trigonal CNbSnTa [P$\bar{3}$m1, #164] / r2SCAN / cell volume per atom 15.8 Å3/atom
tetragonal Ir$_{2}$MgMo [P4/mmm, #123] / PBEsol / bulk modulus B$_{0}$ 210 GPa
monoclinic Cd$_{6}$SeTe$_{5}$ [Cm, #8], +1.5% biaxial strain in the (010) plane / HSE06 / theoretical E$_{g}$^dir 1.218 eV / E(ε) − E(0) 3.116 meV/atom / average in-plane normal stress (+ tensile, − compressive) 0.974 GPa
tetragonal HfO$_{8}$Sn$_{3}$ [P$\bar{4}$m2, #115], -1% uniaxial strain along [001] / PBEsol (remark: without LO-TO splitting) / highest optical phonon frequency at Γ 735 cm^-1
tetragonal BaO$_{2}$Sr [P4/mmm, #123] / r2SCAN+D3(BJ) / ⟨ε$_{∞}$⟩ 3.721 / static refractive index n(0) averaged over directions 1.929 / n$_{e}$ − n$_{o}$ -0.001
trigonal AlN$_{2}$Sc [P3m1, #156], -0.75% uniaxial strain along [11-20] / DD-PBE0 / theoretical E$_{g}$^dir 4.473 eV
Na3Sr3AsSb2 [P-62m] / MS1 / effective mass of electrons 0.21 m_0
N [P63/mmc], at 1.5 GPa / r2SCAN+D3(BJ) (remark: without LO-TO splitting) / highest optical phonon frequency at Γ 2422 cm^-1 [observed: N2 (Pa-3) at ambient pressure: highest zone-centre phonon = 2328 cm⁻¹ (Raman)]
Mg2Y2HgAu3 [I4mm] / PBEsol / density of states within about 0.2 eV of the Fermi energy 0.499 states/eV per atom
orthorhombic Br$_{4}$CsCu$_{2}$Li [I222, #23] / PBEsol+SOC (remark: doubtful: it includes the strain energy of another functional's geometry) / formation energy -1.04 eV atom⁻¹
tetragonal LiPtZn [I4mm, #107], on the lattice of PtAuZn / PBEsol / phonon contribution to the basal-plane electrical resistivity at 300 K 8.842 μΩ-cm / phonon contribution to the c-axis resistivity at 300 K 16.91 μΩ-cm / electron-phonon coupling parameter 0.345 / electronic mean free path at T = 300 K 12.02 nm
rhombohedral BNbTe [R$\bar{3}$m, #166] / LDA / cell volume per atom 16.3 Å3/atom
monoclinic HLuOSe [P2$_{1}$/m, #11] / TASK / theoretical E$_{g}$^dir 4.322 eV
trigonal Cd$_{2}$MgS$_{2}$Te [P3m1, #156] / r2SCAN / theoretical E$_{g}$^dir 0.618 eV
Li2AlGaI8 [C2], +0.75% uniaxial strain along [001] / r2SCAN / distance from Li to its farthest first-shell neighbor 2.794 angstrom / mean lateral strain ε$_{lat}$ -0.172 %
Al5P3Sb2 [R3m], on the lattice of Ga5P3Sb2 / PET-MAD-S 1.6 (machine-learned potential) / frequency of the lowest Γ-point optical mode (negative values denote imaginary frequencies) 42.29 cm^-1
monoclinic ClHfS$_{2}$Tl [P2$_{1}$/m, #11], +3% uniaxial strain along [010], other dimensions held / HISS / theoretical bandgap 2.61 eV
anatase O$_{2}$Ti [I4$_{1}$/amd, #141], +0.8% uniaxial strain along [001] / HSE06 / theoretical E$_{g}$^dir 4.037 eV / E(ε) − E(0) 0.214 meV/atom / axial stress under uniaxial loading (tensile positive) 1.039 GPa [observed: unstrained O2Ti (anatase, I41/amd): smallest direct gap = 3.5 eV]
orthorhombic Mo$_{6}$Ta$_{2}$TiZr [Amm2, #38], -1% biaxial strain in the (001) plane / PBEsol / cell volume per atom 16.1 Å3/atom
D019 InNi$_{3}$, -2.4% uniaxial strain along [1-100] / r2SCAN (remark: without LO-TO splitting) / highest optical phonon frequency at Γ 273 cm^-1
tetragonal MgS$_{3}$Sn$_{2}$ [I4/mmm, #139] / PET-OMAD-S (machine-learned potential) (remark: without LO-TO splitting) / highest optical phonon frequency at Γ 320 cm^-1
monoclinic I$_{2}$O$_{2}$Pb$_{2}$Sr [C2/m, #12], +3% biaxial strain in the (001) plane / HSE06 / theoretical bandgap 3.30 eV
Mg2Sc6NO [Fm-3m] / r2SCAN / formation energy -1.15 eV atom⁻¹
2H-MoTe2 [P63/mmc], +2% biaxial strain in the (0001) plane / rev-vdW-DF2 / cell volume per atom 26.3 Å3/atom [observed: unstrained MoTe2 (P63/mmc): volume = 24.96 Å³/atom (diffraction)]
monoclinic AlCu$_{4}$Zn [C2/m, #12], +0.75% biaxial strain in the (100) plane / PBEsol / theoretical bandgap 0.00 eV
tetragonal BaGa$_{2}$Te$_{4}$ [P4/nbm, #125] / LDA / cell volume per atom 32.4 Å3/atom
tetragonal InOSc$_{2}$Zr [P4/mmm, #123] / vdW-DF2 / cell volume per atom 19.0 Å3/atom
tetragonal H$_{2}$Hf$_{2}$Pt [I4/mmm, #139] / PBEsol / density of states within about 0.2 eV of the Fermi energy 0.632 states/eV per atom / modulus of rigidity (Hill average) 41.62 GPa / VRH-averaged elastic modulus E 115.4 GPa / elastic tensor component C$_{11}$ 210.2 GPa / elastic tensor component C$_{12}$ 128.8 GPa / elastic tensor component C$_{13}$ 156.4 GPa
SrAg2Se2 [P-3m1] / SevenNet-0 (machine-learned potential) / bulk modulus B$_{0}$ 46 GPa
trigonal As$_{2}$Sr$_{3}$ [P$\bar{3}$m1, #164] / r2SCAN (remark: doubtful: it relaxed to a cell whose proportions differ from the given one's by over 8%) / θ$_{D}$^el 175.4 K
rhombohedral As$_{5}$BGa$_{4}$ [R3m, #160], -0.5% uniaxial strain along [11-20] / PBEsol / theoretical bandgap 0.00 eV
rhombohedral Cd$_{3}$S$_{4}$SeZn$_{2}$ [R3m, #160], -1.5% uniaxial strain along [11-20] / PBEsol / cell volume per atom 22.9 Å3/atom